Within GGA-PBEsol, Hf$_5$ZrZn$_2$O$_2$ [Amm2] is found to have a calculated band gap of 0.00 eV.
Co$_3$Ga [I4/mmm] was studied in GGA-PBEsol, where its calculated band gap equals 0.00 eV.
Ta$_2$Nb$_3$ [I4/mmm] (keeping the Ta$_2$Mo$_3$ lattice) was studied in HSE06, where its calculated band gap equals 0.00 eV.
Within optB88-vdW, rock-salt HgSe [Fm-3m] (started as I4/mmm) is found to have a calculated band gap of 0.00 eV. In the lab, HgSe (F-43m) shows a band gap of 0.0 eV (zero-gap material).
Within BLYP, PbLaBiZrO$_6$ [R3] is found to have a calculated band gap of 2.75 eV.
Cu$_3$SbSe$_4$ [Amm2] was studied in HSE06, where its calculated band gap equals 0.00 eV. When Cu3SbSe4 (stannite type, I-42m) is measured, the band gap is 0.3 eV (298 K).
L12 Ni$_3$Sn was studied in LAK, where its calculated band gap equals 0.00 eV. Measurements on Ni3Sn (P63/mmc) find a band gap of 0 eV (metallic, no gap).
MgAg$_2$GeTe$_4$ [Ama2] was studied in evGW0@r2SCAN, where its calculated band gap equals 0.67 eV.